First-principles data

InPN2 (space group P3m1)
functional: DFT (PBEsol)
DOS within ~0.2 eV of EF: 0.231 states/eV per atom
⟨vF⟩: 5.052 10⁵ m/s

PdNiGe2 (space group P21/c), +3% biaxial strain in the (001) plane
functional: DFT (PBEsol)
DOS within ~0.4 eV of EF: 0.364 states/eV per atom

CuAu-ordered In0.5Ga0.5Sb (space group P-4m2)
functional: MS2
remark: doubtful: it includes the strain energy of another functional's geometry
formation energy from the elements: -0.10 eV atom⁻¹

Pb3STe2 (space group I4/mmm), +1.6% biaxial strain in the (001) plane, other dimensions held
functional: DFT (PBE)
theoretical direct gap Eg,dir: 0.506 eV

Na2FeAlF7 (space group Imma)
functional: PBE+U
length of lattice vector a: 7.163 Å
cell length b: 10.43 Å
unit-cell edge length c: 7.538 Å

ScCu2InO4 (space group P-3m1)
functional: PW91
theoretical direct gap Eg,dir: 0.991 eV

SnMgO2 (space group P4mm)
functional: r2SCAN+rVV10
theoretical direct gap Eg,dir: 2.299 eV

hcp Sn (space group P63/mmc), at 3 GPa
functional: SevenNet-0 (machine-learned potential)
average volume per atom: 26.4 Å³/atom
lab value: Sn (I41/amd) at ambient pressure: volume = 27.06 Å³/atom (298 K, diffraction)